DFT results

vdW-DF predicts that rhombohedral As$_{2}$S$_{2}$Se [R3m, No. 160] has a volume of 24.5 Å³/atom.

HSE06 gives hexagonal UPt$_{2}$Sn [P6$_{3}$/mmc, No. 194] (remark: doubtful) a volume of 21.9 Å³/atom.

HSE06+D3(BJ) predicts that monoclinic TaCl$_{3}$Br [C2/m, No. 12] has a volume of 25.0 Å³/atom.

PBEsol gives LaCuSeSO8 [P3m1] a volume of 14.1 Å³/atom.

PBEsol gives monoclinic Hf$_{2}$N$_{2}$O [C2/m, No. 12] (-2% biaxial strain in the (001) plane) a volume of 11.3 Å³/atom.

PET-MAD-S 1.6+D3(BJ) (machine-learned potential) gives rhombohedral C$_{3}$H$_{12}$GaN [R3m, No. 160] (at 6 GPa) a volume of 7.1 Å³/atom. As measured, C3H12GaN (R3m) at ambient pressure has a volume of 9.78 Å³/atom (150 K, diffraction).

r2SCAN+D3(BJ) gives monoclinic As$_{2}$Sb$_{2}$Se$_{3}$Te$_{3}$ [P2/m, No. 10] a volume of 28.3 Å³/atom.

PBEsol predicts that tetragonal ZrTi$_{2}$Pd$_{5}$ [P4/mmm, No. 123] has a volume of 15.7 Å³/atom.

r²SCAN predicts that Na2MnF6 [P-31m] (spins alternating (11-20) planes) has a volume of 12.2 Å³/atom.

PET-MAD-S 1.6 (machine-learned potential) gives tetragonal Ta$_{2}$TiNb$_{12}$ [I4/m, No. 87] (-1.5% uniaxial strain along [001]) a volume of 18.1 Å³/atom.

r²SCAN predicts that rhombohedral Ta$_{2}$Cr$_{3}$Ru [R$\bar{3}$m, No. 166] has a volume of 14.0 Å³/atom.

GFN1-xTB (tight binding) gives tetragonal ordered AlAs$_{0.8}$Sb$_{0.2}$ [I$\bar{4}$, No. 82] (+0.75% uniaxial strain along [001]) a volume of 22.4 Å³/atom.

r²SCAN gives rosiaite (PbSb$_{2}$O$_{6}$) (-3% biaxial strain in the (0001) plane) a volume of 14.3 Å³/atom. In the lab, unstrained PbSb2O6 (P-31m) shows a volume of 14.54 Å³/atom (diffraction).

rVV10 predicts that rhombohedral COS [R3m, No. 160] (at 1 GPa) has a volume of 18.5 Å³/atom.

HSE06 predicts that VCoSi [R-3m] has a volume of 13.1 Å³/atom. Experimentally, VCoSi (Pnma) has a volume of 12.23 Å³/atom (293 K, diffraction).

PBEsol predicts that orthorhombic TaFeP [Pnma, No. 62] has a volume of 12.4 Å³/atom.

PET-OMAD-S (machine-learned potential) gives trigonal BaNbSbO$_{6}$ [P312, No. 149] a volume of 15.7 Å³/atom.

EAM (force field) predicts that A15 W has a volume of 15.2 Å³/atom. Experimentally, it has a volume of 16.42 Å³/atom (diffraction).

PET-OMat-S (machine-learned potential) predicts that trigonal ordered Si$_{0.5}$Sn$_{0.5}$ [P3m1, No. 156] has a volume of 27.9 Å³/atom.

r2SCAN+SOC predicts that rhombohedral Hg$_{3}$S$_{2}$Se [R3m, No. 160] has a volume of 26.9 Å³/atom.

PET-OMat-S (machine-learned potential) gives hexagonal Ni$_{5}$Si [P$\bar{6}$2m, No. 189] a volume of 10.7 Å³/atom.

r2SCAN+rVV10 predicts that trigonal SnPtS$_{4}$ [P3m1, No. 156] has a volume of 21.2 Å³/atom.

r²SCAN predicts that orthorhombic CdHg$_{4}$SeTe$_{4}$ [Imm2, No. 44] (-1% biaxial strain in the (001) plane) has a volume of 33.9 Å³/atom.

r2SCAN+D3(BJ) predicts that trigonal Mo$_{3}$S$_{4}$Se$_{2}$ [P3m1, No. 156] has a volume of 19.2 Å³/atom.